{"compound": "GaAl2Cl9", "space_group": "P-3m1, trigonal", "method": "PET-MAD-S 1.6 (machine-learned potential)", "atomic volume [Å^3/atom]": 25.6}
{"compound": "C7Sn", "space_group": "P3m1, trigonal", "method": "GGA-PBEsol", "theoretical band gap [eV]": 0.00}
{"compound": "NbSn2", "space_group": "Fddd", "method": "PET-MAD-S 1.6 (machine-learned potential)", "atomic volume [Å^3/atom]": 22.4, "experimental value": "volume = 22.12 Å³/atom (diffraction)"}
{"compound": "Cu2NiSn", "space_group": "Pm, monoclinic", "system": "ε_[100] = +1%, uniaxial", "method": "MACE-MPA-0 (machine-learned potential)", "elastic strain energy [meV atom⁻¹]": 0.471, "uniaxial stress σ (positive in tension) [GPa]": 1.080}
{"compound": "ordered Ta0.5Nb0.5Co2", "space_group": "R-3m, rhombohedral", "system": "(0001) in-plane biaxial strain of +1.5%", "method": "LDA", "theoretical band gap [eV]": 0.00}
{"compound": "NiHgPb4", "space_group": "I422, tetragonal", "method": "revTPSS", "DOS near E_F (about ±0.2 eV) [states/eV per atom]": 0.479}
{"compound": "HgBiO2", "space_group": "C2/m, monoclinic", "method": "PBE+D3(BJ)", "remark": "doubtful", "direction-averaged hole mass m_h (harmonic mean) [mₑ]": 2.345}
{"compound": "CoNi5O6", "space_group": "P-3m1", "system": "+2.4% biaxial strain in the (0001) plane", "method": "HSE", "highest spin magnetic moment among all atomic sites [μB]": 2.655}
{"compound": "Ge2Sb2S5", "space_group": "Cm", "system": "+0.8% uniaxial strain along [001]", "method": "r²SCAN", "remark": "doubtful: the cells may differ in a second way, such as a distortion that only some of them made, so their differences needn't come from the stated change", "elastic strain energy [meV atom⁻¹]": 0.792, "uniaxial stress σ (positive in tension) [GPa]": -0.697}
{"compound": "CsCl-type TiOs", "method": "GGA-PBE", "DOS near E_F (about ±0.2 eV) [states/eV per atom]": 0.215}
{"compound": "ordered HfGa0.75Al0.25", "space_group": "Pmmm, orthorhombic", "method": "GGA-PBEsol", "E_form [eV atom⁻¹]": -0.42}
{"compound": "ZrMoCN", "space_group": "P-3m1, trigonal", "system": "(0001) in-plane biaxial strain of +1.5%", "method": "GGA-PBEsol", "strain along the (0001) plane normal [%]": -1.215}
{"compound": "stannite Cu2HgGeS4", "system": "ε_[110] = +1.5%, uniaxial", "method": "mBJ", "theoretical band gap [eV]": 0.53, "experimental value": "unstrained Cu2HgGeS4 (high-temperature orthorhombic, Pmn21): band gap = 1.6 eV"}
{"compound": "ordered AgTa0.5Nb0.5O3", "space_group": "R3, rhombohedral", "method": "SevenNet-0 (machine-learned potential)", "lowest ω_opt(Γ) (< 0 if imaginary) [cm⁻¹]": 48.99}
{"compound": "rhombohedral Bi", "space_group": "R-3m", "system": "-3% uniaxial strain along [1-100]", "method": "AM05", "theoretical band gap [eV]": 0.00, "experimental value": "unstrained Bi (R-3m): smallest direct gap = 0.01 eV (0 K, L-point gap of a semimetal, indirect band overlap)"}
{"compound": "PbSnTe2", "space_group": "Pmma, orthorhombic", "system": "(001) in-plane biaxial strain of +1%", "method": "GGA-PBEsol", "remark": "doubtful", "DOS near E_F (about ±0.2 eV) [states/eV per atom]": 0.116}
{"compound": "SrHfBi2Sb4", "space_group": "P4/mmm, tetragonal", "system": "(001) in-plane biaxial strain of +1%", "method": "GGA-PBEsol", "unit-cell parameter a [Å]": 5.228, "c [Å]": 7.982, "density [g/cm3]": 8.913, "average distance from each atom to its closest neighbor [Å]": 3.224, "shortest Sr–X distance (X in the first shell) [Å]": 3.433, "longest Sr bond length in the first coordination shell [Å]": 3.991}
{"compound": "ZnS", "space_group": "P6_3/mmc, hexagonal", "system": "with the lattice vectors of NiS", "method": "HSE03", "theoretical band gap [eV]": 1.61, "experimental value": "unstrained ZnS (zincblende, F-43m): band gap = 3.54 eV (300 K, direct)"}
{"compound": "B1 TaC", "method": "WC", "DOS(E_F) [states/eV per atom]": 0.323, "average electron speed at the Fermi level [10⁵ m/s]": 9.473}
{"compound": "TiSnS4", "space_group": "Imma, orthorhombic", "system": "4 GPa", "method": "PBE+rVV10L", "atomic volume [Å^3/atom]": 20.1}
{"compound": "K6Si2O7", "space_group": "P2_1/c, monoclinic", "system": "(100) in-plane biaxial strain of +3%", "method": "GGA-PBE", "elastic strain energy [meV atom⁻¹]": 6.821, "avg. in-plane stress (+ = tension) [GPa]": 2.133}
{"compound": "NdNi5Hg", "space_group": "Pnma, orthorhombic", "method": "GGA-PBE", "atomic volume [Å^3/atom]": 14.8}
{"compound": "Al3As2Sb", "space_group": "Cm", "method": "GGA-PBEsol", "remark": "doubtful", "electron effective mass m* [mₑ]": 0.32}
{"compound": "NbZr2O6", "space_group": "P-3m1, trigonal", "method": "MACE-MPA-0 (machine-learned potential)", "polycrystalline shear modulus in the Voigt-Reuss-Hill approximation [GPa]": 86.60, "Hill Young's modulus E_H [GPa]": 232.8, "C11 [GPa]": 362.5, "C12 [GPa]": 161.7, "C13 [GPa]": 220.0, "C33 [GPa]": 310.4}
{"compound": "Mg2InVO6", "space_group": "Cc, monoclinic", "system": "(001) in-plane biaxial strain of +1%", "method": "PET-OMAD-S (machine-learned potential)", "atomic volume [Å^3/atom]": 12.0}
{"compound": "TiCo2Al", "space_group": "P4/mmm, tetragonal", "system": "ε_[001] = -4.5%, uniaxial", "method": "GGA-PBEsol", "unit-cell parameter a [Å]": 4.118, "c [Å]": 2.768, "density [g/cm3]": 6.817, "average distance from each atom to its closest neighbor [Å]": 2.481, "shortest Ti–X distance (X in the first shell) [Å]": 2.481, "longest Ti bond length in the first coordination shell [Å]": 2.481}
{"compound": "tetragonal ZrAl3", "system": "10 GPa", "method": "LDA", "DOS near E_F (about ±0.2 eV) [states/eV per atom]": 0.245}
{"compound": "inverse spinel MgGa2O4", "space_group": "Imma", "method": "PBE+D3(BJ)", "theoretical lowest direct bandgap [eV]": 2.386}
{"compound": "KO4Cl", "space_group": "F-43m, cubic", "method": "GGA-PBEsol", "atomic volume [Å^3/atom]": 17.6, "experimental value": "volume = 17.37 Å³/atom (diffraction)"}
{"compound": "Ga5AlAs6", "space_group": "P3m1, trigonal", "system": "uniaxial ε_[1-100] = +1.6%, ε_⊥ = 0", "method": "GGA-PBE", "elastic strain energy [meV atom⁻¹]": 2.259, "uniaxial stress σ (positive in tension) [GPa]": 1.903}
{"compound": "MgCd2Te3", "space_group": "P6_3mc, hexagonal", "method": "HSE06@PBE", "theoretical lowest direct bandgap [eV]": 1.733}
{"compound": "ordered Ge0.25Si0.75O2", "space_group": "C2, monoclinic", "system": "uniaxial ε_[010] = -1.5%, ε_⊥ = 0", "method": "GGA-PBEsol", "direction-averaged hole mass m_h (harmonic mean) [mₑ]": 2.362, "elastic strain energy [meV atom⁻¹]": 0.745, "uniaxial stress σ (positive in tension) [GPa]": -0.683}